tetragonal BaLaHf2O5 (P4/mmm, no. 123) by PBEsol => average volume per atom 14.8 Å3/atom
cubic NbRh3 (Pm-3m, no. 221), -1% (111) biaxial strain by HISS => average volume per atom 13.9 Å3/atom [expt.: unstrained NbRh3 (Pm-3m): volume 14.43 Å³/atom (diffraction)]
WSTe (C2/m) by rVV10 => average volume per atom 22.6 Å3/atom
tetragonal CaLa2SnN (P4/mmm, no. 123) by PET-MAD-S 1.6 (machine-learned potential) => average volume per atom 25.5 Å3/atom
monoclinic Mg3Pd6Ag2Au (C2/m, no. 12), +0.8% (001) biaxial strain by r2SCAN => average volume per atom 16.0 Å3/atom
orthorhombic Mg4MoTeO10 (Amm2, no. 38) by HSEsol => average volume per atom 11.7 Å3/atom
orthorhombic Hf4CN (Cmmm, no. 65) by r2SCAN+D3(BJ)-ATM => average volume per atom 15.7 Å3/atom
orthorhombic BaAu2P4 (Fddd, no. 70) by r2SCAN+rVV10 => average volume per atom 22.6 Å3/atom [expt.: volume 22.54 Å³/atom (293 K, diffraction)]
monoclinic K2Tl3InI6 (C2, no. 5) by PET-OMAD-S (machine-learned potential) => average volume per atom 41.1 Å3/atom
tetragonal BaSO4 (I4_1/amd, no. 141) by LDA => average volume per atom 15.4 Å3/atom [expt.: BaSO4 (Pnma): volume 14.46 Å³/atom (diffraction)]
ScInGa2N4 (P3m1), at 4.5 GPa by BEEF-vdW => average volume per atom 13.3 Å3/atom
tetragonal Zr2RuSi2 (P4/mbm, no. 127) by r2SCAN => average volume per atom 16.6 Å3/atom
tetragonal CuAgMnSnSe4 (I-4, no. 82) by PBEsol => average volume per atom 24.3 Å3/atom
rhombohedral K2BaMo2O8 (R-3m, no. 166), uniaxial [1-100] strain of -1% by MACE-MPA-0+D3(BJ) (machine-learned potential) => average volume per atom 17.7 Å3/atom
rhombohedral ZnB2SiO6 (R-3, no. 148) by PBEsol => average volume per atom 8.2 Å3/atom
rhombohedral Na2GeTeO6 (R-3, no. 148) by PBEsol => average volume per atom 10.6 Å3/atom [expt.: Na2GeTeO6 (P-31c): volume 11.96 Å³/atom (diffraction)]